Computed values

formula; symmetry; case; method; result; measured
HfPtSe4; P-3m1; -1.5% biaxial strain in the (0001) plane; rev-vdW-DF2; "unit cell dimension a 3.680 Å; unit cell dimension c 11.68 Å; density 8.358 g/cm3; mean nearest-neighbour distance 2.590 Å; minimum first-shell coordination distance d_min of Pt 2.516 Å; distance from Pt to its farthest first-shell neighbor 2.516 Å"; -
ordered Sn0.25Ge0.75; P-4m2, #115; +2% axial strain in the [110] direction; GGA-PBEsol; "unit cell dimension a 4.193 Å; unit cell dimension c 5.877 Å; density 5.411 g/cm3; mean nearest-neighbour distance 2.532 Å; minimum first-shell coordination distance d_min of Sn 2.621 Å; distance from Sn to its farthest first-shell neighbor 2.621 Å"; -
Sn2NiCuAg4; Pm, #6; (010) in-plane biaxial strain of -1.2%; GGA-PBEsol; "unit cell dimension a 4.895 Å; unit-cell edge length b 4.606 Å; unit cell dimension c 5.786 Å; density 10.07 g/cm3; mean nearest-neighbour distance 2.764 Å; minimum first-shell coordination distance d_min of Sn 2.744 Å"; -
ordered NaMg0.5Cd0.5; P63/mmc, #194; +3% axial strain in the [1-100] direction; DFT-LDA; "unit cell dimension a 5.089 Å; unit cell dimension c 9.490 Å; density 2.921 g/cm3; mean nearest-neighbour distance 3.008 Å; minimum first-shell coordination distance d_min of Cd 2.887 Å; distance from Cd to its farthest first-shell neighbor 3.432 Å"; -
Al6CuAg; P4/mmm, #123; (001) in-plane biaxial strain of +0.8%; DFT-LDA; "unit cell dimension a 5.608 Å; unit cell dimension c 3.915 Å; density 4.495 g/cm3; mean nearest-neighbour distance 2.747 Å; minimum first-shell coordination distance d_min of Cu 2.742 Å; distance from Cu to its farthest first-shell neighbor 2.804 Å"; -
lead orthostannate; P42/mbc, #135; under an applied pressure of 2 GPa; GGA-PBE; "unit cell dimension a 8.789 Å; unit cell dimension c 6.428 Å; density 7.987 g/cm3; mean nearest-neighbour distance 2.132 Å; minimum first-shell coordination distance d_min of Pb 2.229 Å; distance from Pb to its farthest first-shell neighbor 2.338 Å"; Pb2SnO4 (PbPb2O4 type, P42/mbc) at ambient pressure: a = 8.74, c = 6.31 Å
NiPtFeCr; Pmm2, #25; (100) in-plane biaxial strain of -0.75%; r2SCAN meta-GGA; "unit cell dimension a 2.719 Å; unit-cell edge length b 3.590 Å; unit cell dimension c 5.224 Å; density 11.78 g/cm3; mean nearest-neighbour distance 2.493 Å; minimum first-shell coordination distance d_min of Fe 2.417 Å"; -
hexagonal antiperovskite Ba3LiN; -; -; r2SCAN meta-GGA; "unit cell dimension a 8.272 Å; unit cell dimension c 6.872 Å; density 3.530 g/cm3; mean nearest-neighbour distance 2.996 Å"; a = 8.182, c = 6.922 Å (powder X-ray diffraction)
GaIn2Te2Se; Immm, #71; -1.5% axial strain in the [010] direction; r2SCAN meta-GGA; "unit cell dimension a 4.217 Å; unit-cell edge length b 6.017 Å; unit cell dimension c 12.71 Å; density 6.526 g/cm3; mean nearest-neighbour distance 2.930 Å; minimum first-shell coordination distance d_min of Ga 2.959 Å"; -
Sn3S2Se4; P3m1; +0.75% uniaxial strain along [1-100]; r²SCAN+D3(BJ); "unit cell dimension a 3.790 Å; unit cell dimension c 18.34 Å; density 5.380 g/cm3; mean nearest-neighbour distance 2.655 Å; minimum first-shell coordination distance d_min of Sn 2.606 Å; distance from Sn to its farthest first-shell neighbor 2.708 Å"; -
NbZrHfS6; P3m1, #156; -; PBE+D3(BJ); "unit cell dimension a 3.521 Å; unit cell dimension c 17.17 Å; density 4.999 g/cm3; mean nearest-neighbour distance 2.520 Å"; -
Ni5Ba4P5; Cmcm, #63; -; GGA-PBE; "unit cell dimension a 3.988 Å; unit-cell edge length b 30.77 Å; unit cell dimension c 9.174 Å"; -